DFT results

| compound | symmetry | case | expt. | method | result |
|---|---|---|---|---|---|
| Ag2CuO3 | C2/c | +3% uniaxial strain along [100] | - | GGA-PBEsol | length of lattice vector a 11.86 angstrom; lattice parameter b 4.454 angstrom; unit-cell edge length c 6.620 angstrom; ρ_calc 6.980 g/cm3; average distance from each atom to its closest neighbor 1.979 angstrom; shortest Cu nearest-neighbour distance 1.906 angstrom |
| GeSi2O6 | C222, #21 | uniaxial [100] strain of +1% | - | GGA-PBE | length of lattice vector a 5.249 angstrom; lattice parameter b 9.127 angstrom; unit-cell edge length c 5.693 angstrom; ρ_calc 2.737 g/cm3; average distance from each atom to its closest neighbor 1.649 angstrom; average Poisson strain -0.354 % |
| Mg3EuGe3 | Cmcm, #63 | - | - | PBE+U | length of lattice vector a 4.535 angstrom; lattice parameter b 30.87 angstrom; unit-cell edge length c 4.638 angstrom |
| WMoO6 | P4/nmm, #129 | - | - | r²SCAN | length of lattice vector a 5.293 angstrom; unit-cell edge length c 8.040 angstrom; ρ_calc 5.539 g/cm3; average distance from each atom to its closest neighbor 1.810 angstrom; shortest W nearest-neighbour distance 1.739 angstrom; longest W–neighbour distance in the first coordination sphere 1.901 angstrom |
| Ge2SSe | - | two-dimensional crystal | - | GGA-PBEsol | length of lattice vector a 3.847 angstrom; lattice parameter b 4.056 angstrom; average distance from each atom to its closest neighbor 2.439 angstrom; vertical height h between the lowest and highest atoms 2.488 angstrom; shortest Ge nearest-neighbour distance 2.364 angstrom; longest Ge–neighbour distance in the first coordination sphere 2.968 angstrom |
| C40 VSi2 | P6222 | - | a = 4.573 Å (hexagonal), density = 4.71 g/cm³ (C40, calculated from X-ray cell) | GGA-PBEsol | length of lattice vector a 4.523 angstrom; unit-cell edge length c 6.316 angstrom; ρ_calc 4.768 g/cm3; average distance from each atom to its closest neighbor 2.470 angstrom |
| H2CdGeO4 | Pm | -2% biaxial strain in the (001) plane | - | GGA-PBEsol | length of lattice vector a 4.483 angstrom; lattice parameter b 2.980 angstrom; unit-cell edge length c 5.218 angstrom; ρ_calc 5.983 g/cm3; average distance from each atom to its closest neighbor 1.395 angstrom; shortest H nearest-neighbour distance 1.088 angstrom |
| BiSbSe2Te | R3m | - | a = 4.16, c = 29.41 Å (powder XRD of crushed crystals) | PBE+D3(BJ) | length of lattice vector a 4.161 angstrom; unit-cell edge length c 28.82 angstrom; ρ_calc 7.105 g/cm3; average distance from each atom to its closest neighbor 2.939 angstrom; shortest Sb nearest-neighbour distance 2.833 angstrom; longest Sb–neighbour distance in the first coordination sphere 2.980 angstrom |
| orthorhombic WTe2 | - | - | a = 6.282, c = 14.07 Å (Td orthorhombic, 300 K, powder XRD, on the paper's own axes), density = 9.43 g/cm³ (orthorhombic, 298 K) | PBE+D3(BJ) | length of lattice vector a 3.488 angstrom; lattice parameter b 6.268 angstrom; unit-cell edge length c 13.57 angstrom; ρ_calc 9.832 g/cm3; average distance from each atom to its closest neighbor 2.746 angstrom |
| Mg2SnBr6 | - | two-dimensional crystal | - | GGA-PBEsol | length of lattice vector a 3.916 angstrom; lattice parameter b 21.00 angstrom; average distance from each atom to its closest neighbor 2.704 angstrom; vertical height h between the lowest and highest atoms 3.282 angstrom; shortest Sn nearest-neighbour distance 2.951 angstrom; longest Sn–neighbour distance in the first coordination sphere 2.963 angstrom |
| NaTiNBr | R3m, #160 | +3% (0001) biaxial strain | - | GGA-PBEsol | length of lattice vector a 3.409 angstrom; unit-cell edge length c 19.75 angstrom; ρ_calc 4.130 g/cm3; average distance from each atom to its closest neighbor 2.397 angstrom; shortest N nearest-neighbour distance 2.066 angstrom; longest N–neighbour distance in the first coordination sphere 2.066 angstrom |
| CdZnSSe | P3m1, #156 | - | - | GGA-PBEsol | length of lattice vector a 4.009 angstrom; unit-cell edge length c 6.716 angstrom; ρ_calc 5.130 g/cm3; average distance from each atom to its closest neighbor 2.438 angstrom; shortest Cd nearest-neighbour distance 2.503 angstrom; longest Cd–neighbour distance in the first coordination sphere 2.572 angstrom |
| LiAg2CuSe2 | P-6m2, #187 | - | - | GGA-PBEsol | length of lattice vector a 4.410 angstrom; unit-cell edge length c 5.810 angstrom; ρ_calc 7.538 g/cm3; average distance from each atom to its closest neighbor 2.657 angstrom |
| CrMn2GaN | Pmm2, #25 | - | - | DFT-LDA | length of lattice vector a 3.696 angstrom; lattice parameter b 3.715 angstrom; unit-cell edge length c 7.435 angstrom; ρ_calc 7.990 g/cm3; average distance from each atom to its closest neighbor 2.003 angstrom |
| TbMnSi | Pnma, #62 | - | a = 6.992, b = 4.086, c = 7.974 Å (diffraction, on the paper's own axes) | GGA-PBE | length of lattice vector a 6.996 angstrom; lattice parameter b 4.128 angstrom; unit-cell edge length c 7.730 angstrom |
| Gd5Ga2Al | I4/mcm | - | - | PBE+U | length of lattice vector a 12.03 angstrom; unit-cell edge length c 5.840 angstrom |
| Rb2WO4 | C2/m | +1.5% biaxial strain in the (001) plane | Rb2WO4 (C2/m): a = 12.841, b = 6.285, c = 7.854 Å (powder, diffraction cell quoted from ICSD 24905, on the paper's own axes) | GGA-PBEsol | length of lattice vector a 12.96 angstrom; lattice parameter b 6.343 angstrom; unit-cell edge length c 7.818 angstrom; ρ_calc 4.842 g/cm3; average distance from each atom to its closest neighbor 2.075 angstrom; shortest O nearest-neighbour distance 1.784 angstrom |
| TaW2N3 | P-62c | +1.2% biaxial strain in the (0001) plane | - | GGA-PBE | length of lattice vector a 5.083 angstrom; unit-cell edge length c 5.735 angstrom; ρ_calc 15.29 g/cm3; average distance from each atom to its closest neighbor 2.219 angstrom; shortest Ta nearest-neighbour distance 2.220 angstrom; longest Ta–neighbour distance in the first coordination sphere 2.220 angstrom |
| Sn4S5Se3 | P3m1 | +2.4% biaxial strain in the (0001) plane | - | PBE+D3(BJ) | length of lattice vector a 3.819 angstrom; unit-cell edge length c 23.13 angstrom; ρ_calc 4.957 g/cm3; average distance from each atom to its closest neighbor 2.652 angstrom; shortest Se nearest-neighbour distance 2.717 angstrom; longest Se–neighbour distance in the first coordination sphere 2.725 angstrom |
| C14 Laves phase NbFe2 | P63/mmc | - | a = 4.82, c = 7.87 Å (Laves, phase within Nd-Fe-B magnet alloy) | GGA-PBE | length of lattice vector a 4.793 angstrom; unit-cell edge length c 7.834 angstrom; ρ_calc 8.718 g/cm3; average distance from each atom to its closest neighbor 2.525 angstrom; shortest Nb nearest-neighbour distance 2.809 angstrom; longest Nb–neighbour distance in the first coordination sphere 2.938 angstrom |
| Rb4NCl | C2/m | -2.4% biaxial strain in the (001) plane | - | GGA-PBEsol | length of lattice vector a 14.62 angstrom; lattice parameter b 4.411 angstrom; unit-cell edge length c 8.286 angstrom; ρ_calc 2.466 g/cm3; average distance from each atom to its closest neighbor 2.878 angstrom; shortest N nearest-neighbour distance 2.770 angstrom |
| ReMn5Pt2 | Amm2, #38 | uniaxial [001] strain of -2.4% | - | GGA-PBEsol | length of lattice vector a 4.093 angstrom; lattice parameter b 5.316 angstrom; unit-cell edge length c 8.782 angstrom; ρ_calc 14.79 g/cm3; average distance from each atom to its closest neighbor 2.415 angstrom; shortest Pt nearest-neighbour distance 2.498 angstrom |
| ScCuMn2S4 | P4/mmm, #123 | - | - | GGA-PBE | length of lattice vector a 4.386 angstrom; unit-cell edge length c 6.707 angstrom; ρ_calc 4.461 g/cm3; average distance from each atom to its closest neighbor 2.347 angstrom |
| AlIn5PAs5 | Pm, #6 | - | - | r²SCAN | length of lattice vector a 7.348 angstrom; lattice parameter b 4.235 angstrom; unit-cell edge length c 10.40 angstrom; ρ_calc 5.166 g/cm3; average distance from each atom to its closest neighbor 2.565 angstrom; β angle of the conventional unit cell 90.03 deg |